Computed values

When SiO2 [C2/c] is calculated with DFT-r2SCAN, the ω_max(Γ) without LO-TO splitting is 1237 cm⁻¹, the IR intensity ratio I_max(770–1250 cm⁻¹)/I_total(full spectrum) is 15 %, the I_IR of the most intense line in the range 770–1250 cm⁻¹ is 392 km/mol per formula unit, the total IR intensity per unit volume between 770 and 1250 cm⁻¹ is 56.02 km/mol per Å³ and the frequency of the strongest IR mode between 770 and 1250 cm⁻¹ is 1099 cm⁻¹. Experiment gives SiO2 (P42/mnm) a highest zone-centre phonon of 966.2 cm⁻¹ (Raman).